| compound | space group | system | functional | calculated smallest direct gap [eV] | expt. |
|---|---|---|---|---|---|
| tetragonal KP$_3$ | I4/mcm | in the RbP$_3$ lattice | M06-SX | 2.154 | - |
| rhombohedral Sc$_2$InAlN$_4$ | R3m | - | vdW-DF-cx | 1.576 | - |
| tetragonal MgHg$_3$S$_4$ | I$\bar{4}$2m | - | DD-PBE0 | 1.271 | - |
| monoclinic GaAl$_4$As$_2$N$_3$ | C2 | in the GaAl$_4$P$_2$N$_3$ lattice | LDA | 1.350 | - |
| Mg2PbSnSe4 | P2/m | - | TASK | 1.605 | - |
| tetragonal La$_2$Zn$_2$AsSbO$_2$ | P4mm | - | r²SCANh | 1.061 | - |
| hexagonal PbCdSSe | P6$_3$mc | in the HgCdSSe lattice | HSE06 | 1.851 | - |
| monoclinic Li$_3$Mg$_2$BiO$_6$ | C2/m | - | HSE06 | 4.143 | - |
| HfBaSiO₅ | C2/c, no. 15 | - | DD-RSH-CAM | 8.078 | - |
| ordered Ba₀.₅Ca₀.₅InAlTe₄ | P422, no. 89 | (001) biaxial strain, ε = -2% | DD-PBE0+SOC | 1.380 | - |
| cubic GaSb | - | +1% biaxial strain parallel to (001) | r²SCAN+D4 | 0.325 | unstrained GaSb (sphalerite, F-43m): band gap 0.72 eV |
| trigonal HfZr$_4$S$_3$Se$_7$ | P3m1 | uniaxial strain ε = +1% along [11$\bar{2}$0] | rVV10 | 0.820 | - |
| cubic Cs$_2$SrCdCl$_6$ | Fm$\bar{3}$m | +1.6% biaxial strain parallel to (110), zero out-of-plane strain | r²SCAN+D4 | 4.782 | - |
| monoclinic CdPb$_3$Se$_2$STe | Cm | - | HSE12 | 2.205 | - |
| rhombohedral Al$_6$WO$_{12}$ | R$\bar{3}$ | under an applied pressure of 2 GPa | HSE06 | 4.298 | - |
| monoclinic PdTeO$_3$ | P2$_1$/m | +1% biaxial strain parallel to (001), zero out-of-plane strain | evGW0@r²SCAN | 2.444 | - |
| orthorhombic SiGeO$_4$ | Pnc2 | - | rMS-RPBEl | 3.520 | - |
| tetragonal FrInO$_2$ | I$\bar{4}$2d | - | HSE06 | 3.098 | - |
| Ga4PAs2Sb | P-42m | - | r2SCAN | 0.527 | - |
| monoclinic Rb$_2$NaGaI$_4$ | P2/m | under an applied pressure of 2 GPa | HSE06 | 3.720 | - |
| rhombohedral Cd$_4$ZnSe$_2$Te$_3$ | R3m | in the Hg$_4$ZnSe$_2$Te$_3$ lattice | HSE06 | 0.964 | - |
| tetragonal Sn$_3$GeO$_8$ | P$\bar{4}$m2 | +1% biaxial strain parallel to (110) | GW (G0W0@r²SCAN) | 3.562 | - |
| tetragonal CdMgS$_2$ | P4/mmm | - | HSE06 | 2.503 | - |
| Cs2ScO6Cl | Fm-3m | - | sX-LDA | 2.380 | - |
| half-Heusler LiZnAs | - | uniaxial strain ε = +2% along [110] | M11 | 5.724 | unstrained LiZnAs (F-43m): band gap 1.5 eV (direct) |
| orthorhombic Cd$_2$TlPN$_4$ | Pmn2$_1$ | - | SOGGA11-X | 2.655 | - |
| Mg4HgZnTe6 | P3m1 | on the lattice of Cd4HgZnTe6 | PBEsol+D3 | 0.598 | - |
| InAl5P4As2 | P3m1 | on the lattice of InAl5P4Sb2 | HSE12s | 1.616 | - |
| hexagonal SrPtO$_3$ | P6$_3$mc | in the SrNiO$_3$ lattice | HSE06 | 2.197 | - |
| tetragonal SnSi$_5$ | I$\bar{4}$m2 | - | QSGW | 0.992 | - |
| rock-salt SrO | - | -1.6% biaxial strain parallel to (001) | DD-r²SCANH | 6.107 | SrO (Fm-3m): smallest direct gap 5.79 eV (at X, at an unstated temperature, by optical measurements, on a single crystal) |
| cubic CsInBr$_3$ | Fm$\bar{3}$m | - | AM05 | 1.289 | - |